Computed values

Crystal & Space group & Functional & Result & experiment \\
\hline
Ba4Zn2PNAs2 & Pm & PET-OMAD-S (machine-learned potential) & shear modulus (Hill average) 16.41 GPa; Young's modulus (Hill average) 42.73 GPa; highest zone-centre vibration of the computed cell 536.1 cm⁻¹; energy of mixing from Ba2ZnNAs and Ba2ZnPAs in the P21/m structure 15.18 meV/atom; Poisson's ratio (Hill average) 0.302; longitudinal speed of sound in a polycrystal 3.339 km/s & - \\
B5N4As & Imm2 & SevenNet-0 (machine-learned potential) & shear modulus (Hill average) 136.7 GPa; Young's modulus (Hill average) 350.9 GPa; Poisson's ratio (Hill average) 0.284; Vickers hardness (empirical estimate) 20.64 GPa & - \\
Ca6Sn2O & Fm-3m & DFT (PBEsol) & shear modulus (Hill average) 37.56 GPa; Young's modulus (Hill average) 87.48 GPa; elastic constant C11 84.70 GPa; elastic constant C12 22.83 GPa; elastic constant C44 42.77 GPa; Poisson's ratio (Hill average) 0.165 & - \\
La2Pd2Zn & C2/m & MACE-MPA-0 (machine-learned potential) & shear modulus (Hill average) 16.70 GPa; Young's modulus (Hill average) 46.11 GPa; Poisson's ratio (Hill average) 0.380; longitudinal speed of sound in a polycrystal 3.310 km/s; transverse speed of sound in a polycrystal 1.454 km/s; elastic Debye temperature 170.9 K & - \\
Sr3HfAl2O9 & P-3m1 & MACE-MPA-0 (machine-learned potential) & shear modulus (Hill average) 69.03 GPa; Young's modulus (Hill average) 180.1 GPa; elastic constant C11 246.0 GPa; elastic constant C12 107.9 GPa; elastic constant C13 109.6 GPa; elastic constant C33 234.9 GPa & - \\
rock-salt PbTe & - & PET-OMat-S (machine-learned potential) & shear modulus (Hill average) 17.68 GPa; Young's modulus (Hill average) 45.80 GPa; elastic constant C11 90.25 GPa; elastic constant C12 10.86 GPa; elastic constant C44 9.57 GPa; Poisson's ratio (Hill average) 0.295 & shear modulus = 21.1 GPa (rock salt, ultrasonic sound velocity), Young's modulus = 58 GPa, C11 = 107.95 GPa (altaite, 298 K), C12 = 7.65 GPa (303.2 K, measured by Houston et al.), C44 = 13.4 GPa (300 K), Poisson's ratio = 0.28 (300 K, from measured sound speeds, ultrasonic pulse-echo) \\
CsRbKCdF5 & Imm2 & r2SCAN meta-GGA & shear modulus (Hill average) 15.71 GPa; Young's modulus (Hill average) 41.43 GPa; energy of mixing from CsK2CdF5 and CsRb2CdF5 in the Immm structure 3.098 meV/atom; Poisson's ratio (Hill average) 0.319; longitudinal speed of sound in a polycrystal 3.734 km/s; transverse speed of sound in a polycrystal 1.926 km/s & - \\
Ba3NiRu2Ir3Sb2As4 & P1 & PET-OMat-S (machine-learned potential) & shear modulus (Hill average) 29.59 GPa; Young's modulus (Hill average) 77.50 GPa; highest zone-centre vibration of the computed cell 250.4 cm⁻¹; energy of mixing from Ba3NiRu2Ir3As6 and Ba3NiRu2Ir3Sb6 in the F222 structure 11.24 meV/atom; Poisson's ratio (Hill average) 0.310; longitudinal speed of sound in a polycrystal 3.523 km/s & - \\